According to r2SCAN, Hf5P5O2 (space group C2/m) (remark: doubtful: it includes the strain energy of another functional's geometry) has a ΔEf of -1.69 eV/atom.

According to PBE+D3(BJ), Cl₆HfMo (space group P312, no. 149) (at 3 gigapascals) has a magnetization M of 0.25 μB/atom.

At the revPBE level, MnSn₂ (manganese distannide) (space group I4/mcm, no. 140) shows a magnetization M of 0.76 μB/atom.

According to LDA, AsBrNaY (space group R3m, no. 160) (at 4 gigapascals) has a cell length a of 4.035 Å, a lattice parameter c of 19.55 Å, a mass per unit volume of 4.818 g/cm^3, a mean nearest-neighbour (NN) spacing of 2.775 Å, a smallest first-neighbour distance of sodium of 2.791 Å and a distance from sodium to the furthest atom in its first coordination sphere of 2.938 Å.

At the r2SCAN level, CoFeNi (space group Pmm2, no. 25) shows a magnetization M of 1.75 μB/atom. As measured, Fe0.3333Co0.3333Ni0.3333 (alloy, Fm-3m) has a saturation moment per atom of 1.7 μB (5 K, SQUID magnetometry).

At the r2SCAN level, Nb₃Sb (space group Pm3̄n, no. 223) ((111)-plane biaxial strain: -2%) shows a V/N of 18.0 Å³ per atom. In the lab, unstrained Nb3Sb (Pm-3n) shows a volume of 18.19 Å³/atom (diffraction).

According to r2SCAN, a sheet of SnSb2Se2Te2 (remark: doubtful) has an ionization energy of 4.64 eV.

According to PBE0@PBE, O₆PbSrZr₂ (space group I4̄2m, no. 121) (+2% [100] uniaxial strain) has a calculated minimum direct band gap of 5.882 eV.